r2SCAN+U+rVV10 gives FeSb3O6 in P63/mmc a calculated direct band gap of 1.20 eV.
DFT (r2SCAN) predicts that BaSr2MoSe6 in P1 has a calculated direct band gap of 0.80 eV.
PBE0 gives LiBO2 in Pna21 a calculated direct band gap of 11.18 eV, a density of 2.89 g/cm³ and an energy above the lowest-energy combination of other phases of -23 meV/atom. In the lab, LiBO2 (P21/c) shows an optical gap of 7.56 eV (vacuum-UV transmission cutoff) and a density of 2.18 g/cm³.
hybrid DFT (HSE06) predicts that K3TiMn2P3S in Cm has a calculated direct band gap of 1.64 eV.